| crystal | symmetry | case | theory | V/N [Å³ per atom] | experiment |
|---|---|---|---|---|---|
| NiSb | Fm-3m | - | MACE-MPA-0 (machine-learned potential) | 18.5 | NiSb (P63/mmc): volume = 17.28 Å³/atom (diffraction) |
| Cu$_2$InGaO$_4$ | P$\bar{3}$m1, #164 | under uniaxial strain of -1.2% in the [1$\bar{1}$00] direction | MACE-MPA-0 (machine-learned potential) | 12.9 | - |
| CdSnBr$_4$ | P4/nmm, #129 | - | rVV10 | 33.3 | - |
| P | Cmce | - | r2SCAN+D3(BJ) | 19.4 | volume = 19.03 Å³/atom (293 K, diffraction) |